CsB₃O₅ (P2₁2₁2₁) | HSE06 hybrid DFT | a-axis lattice constant: 6.016 Å | b: 8.470 Å | c-axis lattice parameter: 9.918 Å [experimental value: a = 6.213, b = 8.521, c = 9.17 Å (diffraction, on the paper's own axes)]
PbAlO(BO3) (Pnma) | MS2 | a-axis lattice constant: 6.979 Å | b: 5.742 Å | c-axis lattice parameter: 8.012 Å [experimental value: a = 6.921, b = 5.713, c = 8.021 Å (295 K, powder neutron diffraction, on the paper's own axes)]
Sr₃Cu₂Sc₂O₅S₂ (I4/mmm) | PBE0 | a-axis lattice constant: 4.066 Å | c-axis lattice parameter: 26.032 Å [experimental value: a = 4.076, c = 25.985 Å (diffraction)]
dolerophanite (Cu₂O(SO₄)) | r²SCAN0 | a-axis lattice constant: 9.353 Å | b: 6.269 Å | c-axis lattice parameter: 7.625 Å | lattice angle β: 122.32 degrees [experimental value: a = 9.37, b = 6.319, c = 7.639 Å (on the paper's own axes)]
plattnerite (PbO₂) | BLYP | a-axis lattice constant: 5.161 Å | c-axis lattice parameter: 3.486 Å [experimental value: a = 4.955, c = 3.383 Å (rutile, powder, neutron diffraction)]
Sr(NO₃)₂ (Pa3̄) | HSEsol | a-axis lattice constant: 7.717 Å [experimental value: a = 7.78 Å (293 K)]
RbBO₂ (R3̄c) | r2SCAN meta-GGA | a-axis lattice constant: 13.179 Å | c-axis lattice parameter: 7.727 Å [experimental value: a = 13.21, c = 7.78 Å]
Bi₂MnTe₄ (R3̄m) | revPBE (remark: it relaxed far from the starting structure) | a-axis lattice constant: 4.384 Å | c-axis lattice parameter: 52.080 Å [experimental value: a = 4.334, c = 40.931 Å (room-temperature powder XRD)]
B2 IrAl (Pm3̄m) | AM05 | a-axis lattice constant: 2.985 Å [experimental value: a = 2.983 Å (CsCl type)]
InPS₄ (I4̄) | r2SCAN meta-GGA | a-axis lattice constant: 5.757 Å | c-axis lattice parameter: 9.043 Å [experimental value: a = 5.623 Å (tetragonal)]
Y₅Pb₃ (P6₃/mcm) | MS2 | a-axis lattice constant: 8.997 Å | c-axis lattice parameter: 6.603 Å
α-ZrW₂O₈ | vdW-DF-cx | a-axis lattice constant: 9.223 Å [experimental value: a = 9.18 Å (cubic, 2 K, high-resolution powder diffraction)]
cubic Cs₂NaFeCl₆ | r²SCAN+U+rVV10 | a-axis lattice constant: 10.265 Å [experimental value: a = 10.34 Å (295 K, powder X-ray diffraction)]
alpha-CoI₂ | r²SCANh | a-axis lattice constant: 4.060 Å | c-axis lattice parameter: 6.936 Å [experimental value: a = 3.96 Å]
CrP₄ (C2/c) | optB88-vdW | a-axis lattice constant: 5.227 Å | b: 10.793 Å | c-axis lattice parameter: 5.764 Å | lattice angle β: 110.51 degrees [experimental value: a = 5.192, b = 10.761, c = 5.77 Å (powder X-ray diffraction, on the paper's own axes)]
B2 RhGa (Pm3̄m) | r²SCANh | a-axis lattice constant: 2.993 Å [experimental value: a = 3.003 Å (diffraction)]